DFT (r2SCAN) run on CsMnF4 (P4/n, tetragonal), Cd_Mn defect, 1 of 4 replaced finished: net spin magnetic moment per cell = 11 Bohr magnetons, maximum atom-resolved spin moment = 3.329 Bohr magnetons
DFT (LDA) run on PdAuSn6Sb2 (C2), (100) surface, 11.6 Å film (remark: doubtful: it includes the strain energy of another functional's geometry) finished: γ_surf = 0.47 J/m^2
DFT-PBEsol run on Cs3RbBr4F4 (Amm2) finished: VRH shear modulus G = 7.74 GPa, Hill-averaged Young's modulus = 20.56 GPa, maximum zone-centre vibrational frequency of the computational cell = 286.2 1/cm, energy relative to the composition-weighted average of RbBrF and CsBrF in their I4/mmm forms = 4.257 meV atom⁻¹, νH = 0.328, polycrystalline longitudinal sound velocity = 2.689 km/s
DFT (r2SCAN) run on sodium chromate (I-42m, tetragonal) finished: formation energy = -2.01 eV/atom [experiment: Na2CrO4 (Cmcm): formation enthalpy = -1341 kJ/mol (298.15 K)]
MS-PBEl run on CoTe2 (C2/m), (110) surface, 10.0 Å film (remark: doubtful: it includes the strain energy of another functional's geometry) finished: γ_surf = 0.76 J/m^2
r²SCAN+D3(BJ) run on Fe2SSe (P4mm, tetragonal) finished: a = 3.603 angstrom, c-axis length = 5.198 angstrom, ρ = 5.483 g/cm3, mean NN distance = 2.172 angstrom, average bond length from Se to its 4 closest atoms = 2.285 angstrom
DFT-PBEsol run on Co3Cu4 (R3m, rhombohedral), (11-20) facet, thickness t = 3.7 Å finished: average DOS within approximately ±0.2 eV of the Fermi level = 0.794 states/eV per atom, maximum atom-resolved spin moment = 1.904 Bohr magnetons
r²SCAN+rVV10 run on Mg6CoSn2 (P-62m, hexagonal), Cu_Mg defect (13-fold site), 1 of 18 replaced finished: substitutional energy = 0.79 eV
vdW-DF-cx run on BaIrSO (P2_1/m, monoclinic) (remark: doubtful: the cell and its end members may not have kept one structure) finished: energy relative to the composition-weighted average of BaIrO2 and BaIrS2 in their Cmcm forms = 45.13 meV atom⁻¹
SCAN+rVV10 run on MgZn5GeO8 (Immm, orthorhombic) finished: energy relative to the composition-weighted average of Mg6GeO8 and Zn6GeO8 in their Fm-3m forms = -0.335 meV atom⁻¹
DFT (r2SCAN) run on Ba7ZrCa4Au4 (Imm2, orthorhombic), well-separated dopants finished: minimum Zr–Zr separation = 5.225 angstrom
DFT (r2SCAN) run on TaV2 (P6_3/mmc, hexagonal) finished: formation energy = -0.14 eV/atom
hybrid DFT (HSE06) run on CdZn4SeTe4 (Cm, monoclinic) finished: theoretical maximum gap around the Fermi energy = 1.901 eV, theoretical energy gap between occupied and unoccupied states = 1.901 eV
DFT (LDA) run on InSbSe2 (R-3m, rhombohedral), Br_Se defect, 1 of 14 replaced (remark: doubtful: it includes the strain energy of another functional's geometry) finished: substitutional energy = -0.12 eV
r²SCAN+D3(BJ) run on ScPt7 (Fm-3m, cubic) finished: average DOS within approximately ±0.4 eV of the Fermi level = 0.886 states/eV per atom
hybrid DFT (HSE06) run on CsCuSe (Cmcm, orthorhombic) finished: theoretical direct band gap = 2.773 eV, direction-averaged hole mass mh (harmonic mean) = 0.698 mₑ
OFR2 run on Ag3SnSe3 (R-3, rhombohedral), neutral Ag_Sn defect, 28-atom cell, chemical potentials of the pure elements (remark: doubtful: it includes the strain energy of another functional's geometry) finished: defect formation energy = 0.96 eV
SG4 run on CeNi2Si2 (I4/mmm), neutral Ce-on-Ni antisite, 25-atom cell (remark: doubtful: the result may have an error that comes from the set-up or the analysis) finished: average DOS within approximately ±0.4 eV of the Fermi level = 1.315 states/eV per atom
hybrid DFT (HSE06) run on Y10Sn3As3 (P-62m, hexagonal), neutral Va_As defect, 32-atom cell, chemical potentials of the pure elements (remark: doubtful: it includes the strain energy of another functional's geometry) finished: defect formation energy = 4.63 eV
DFT-PBEsol run on TiTaRuAl5 (P4/mmm), neutral Ru vacancy, 32-atom cell finished: average DOS within approximately ±0.4 eV of the Fermi level = 0.605 states/eV per atom
DFT (r2SCAN) run on fergusonite gadolinium tantalate (C2/c, monoclinic), Bi_Gd defect, 1 of 4 replaced finished: net spin magnetic moment per cell = 21 Bohr magnetons, maximum atom-resolved spin moment = 6.753 Bohr magnetons
PBEsol+DMFT run on WMo3Se6Te2 (Pm) finished: largest local d moment surviving at long times in the paramagnet = 0.077 Bohr magnetons, largest instantaneous d-electron local moment = 1.764 Bohr magnetons
r²SCAN+D3(BJ)-ATM run on Ta2NbAsP2 (Amm2, orthorhombic), (010) facet, thickness t = 19.9 Å finished: average DOS within approximately ±0.2 eV of the Fermi level = 0.258 states/eV per atom
EAM (force field) run on Co5Al (P-62m, hexagonal), (10-10) facet, thickness t = 7.4 Å finished: γ_surf = 2.26 J/m^2